Calculated properties

r2SCAN run on LiSr12Cu11Sc12Se36 (Imm2, #44) finished: volume = 22.8 Å3/atom
r2SCAN run on Bi4Al7CrO18 (P2) finished: volume = 12.1 Å3/atom
r2SCAN run on Fe3GaSn2 (P6/mmm, #191) finished: volume = 17.1 Å3/atom
r2SCAN run on Ba24Bi15VO64 (R3m, #160) finished: volume = 18.4 Å3/atom
r2SCAN run on YIr3 (R-3m) finished: volume = 17.6 Å3/atom
r2SCAN+rVV10 run on CdSnBiSb (R3m, #160) finished: volume = 36.2 Å3/atom
r2SCAN+rVV10 run on Rb4OI (Cmcm, #63) finished: volume = 43.2 Å3/atom
r2SCAN run on Lu3Tl (P63/mmc) finished: volume = 26.4 Å3/atom
r2SCAN run on PbZr3O7 (P2_1/m, #11) finished: volume = 14.8 Å3/atom
rev-vdW-DF2 run on BTe (R-3m, #166) finished: volume = 20.7 Å3/atom
r2SCAN+rVV10 run on TlBiP2S6 (P2_1, #4) finished: volume = 23.8 Å3/atom; vs lab value: volume 23.81 Å³/atom (273 K, diffraction)
r2SCAN run on YSn3 (Cmcm, #63) finished: volume = 26.8 Å3/atom
r2SCAN+rVV10 run on Ag2AuBr6 (P2_1/c, #14) finished: volume = 27.9 Å3/atom
r2SCAN run on Ru2Rh3 (C2/m) finished: volume = 13.6 Å3/atom
r2SCAN run on Pt2NiGe (Immm, #71), no spin finished: volume = 13.9 Å3/atom
PBEsol run on calcite-type GaBO3 (R-3c, #167) finished: volume = 8.6 Å3/atom; vs lab value: volume 8.53 Å³/atom (100 K, diffraction)
HSE06+D3 run on InSb2S4I (C2/m) finished: volume = 23.5 Å3/atom
r2SCAN run on ordered TbGe0.25Si0.75 (Pmm2, #25) finished: volume = 22.1 Å3/atom
r2SCAN+rVV10 run on AuGe2As3 (Cc, #9) finished: volume = 23.4 Å3/atom
HSEsol run on AgAlTe2 (I-42d, #122) finished: volume = 29.8 Å3/atom; vs lab value: volume 29.31 Å³/atom (diffraction)
r2SCAN+U+rVV10 run on CuFeO3 (P-1) finished: volume = 10.4 Å3/atom
HSE06 run on Cd4SiS6 (Cc, #9) finished: volume = 23.7 Å3/atom; vs lab value: volume 22.78 Å³/atom (diffraction)
PBEsol run on CoAuSn2 (P-3m1, #164) finished: volume = 18.9 Å3/atom
PBEsol run on ErTaSi (P4/nmm, #129) finished: volume = 19.7 Å3/atom